{"compound": "rubidium cadmium phosphide (RbCdP7)", "space_group": "P321", "method": "r2SCAN", "formation energy [eV per atom]": -0.3}
{"compound": "scandium zirconium arsenide (Sc4Zr3As3)", "space_group": "P63mc", "method": "PBE", "density [g/cm³]": 5.45, "energy above competing phases [meV/atom]": 51, "cohesive energy [eV/atom]": 5.25, "states at Fermi level [per eV per atom]": 0.75}
{"compound": "potassium manganese oxide (KMnO2)", "space_group": "Pmc21", "method": "r2SCAN+U", "density [g/cm³]": 3.78}
{"compound": "neodymium manganese rhodium boride (NdMnRh3B)", "space_group": "P6/mmm", "method": "r2SCAN", "density [g/cm³]": 9.27, "energy above competing phases [meV/atom]": -12, "states at Fermi level [per eV per atom]": 0.42}
{"compound": "β-NaVO3", "method": "HSE06", "calculated least direct gap [eV]": 4.70, "experiment": "NaVO3 (C2/c): band gap 3.1 eV (powder, 295 K, diffuse reflectance)"}
{"compound": "YCo2NiB2", "space_group": "Cmmm", "system": "no spin", "method": "r2SCAN", "density [g/cm³]": 7.38, "cohesive energy [eV/atom]": 5.54, "states at Fermi level [per eV per atom]": 0.323}
{"compound": "Ba2MgBiN", "space_group": "P4/mmm", "method": "r2SCAN+rVV10", "net magnetic moment [μB per atom]": 0.0}
{"compound": "Sc3Ni4Si2B2", "space_group": "Immm", "method": "PBE", "calculated band gap [eV]": 0.0}
{"compound": "Cs2KSrF5", "space_group": "I4mm", "method": "r2SCAN", "formation energy [eV per atom]": -3.2}
{"compound": "TbBO3", "space_group": "R-3c", "method": "r2SCAN", "density [g/cm³]": 6.01, "energy above competing phases [meV/atom]": 36}
{"compound": "intermetallic Ti2Fe5", "space_group": "P6/mmm", "method": "r2SCAN", "density [g/cm³]": 6.75, "energy above competing phases [meV/atom]": 89, "cohesive energy [eV/atom]": 4.77, "states at Fermi level [per eV per atom]": 0.49}
{"compound": "rhombohedral Sb2Te3", "space_group": "R-3m", "method": "HSE06", "calculated least direct gap [eV]": 0.48}
{"compound": "BaSc(BO3)(CO3)", "space_group": "P21/m", "method": "r2SCAN", "calculated band gap [eV]": 4.4}
{"compound": "Cd3O(OH)4", "space_group": "P-3m1", "method": "r2SCAN+D3", "net magnetic moment [μB per atom]": 0.0}
{"compound": "PdBrCl", "space_group": "P21/m", "method": "G0W0@r2SCAN (with r2SCAN's spin-orbit coupling added)", "calculated least direct gap by G0W0 with spin-orbit coupling [eV]": 2.45, "calculated excess of the least direct gap over the band gap by G0W0 with spin-orbit coupling [eV]": 0.32}
{"compound": "Mn3Si2O5(OH)4", "space_group": "P31m", "method": "PBE", "calculated band gap [eV]": 0.9}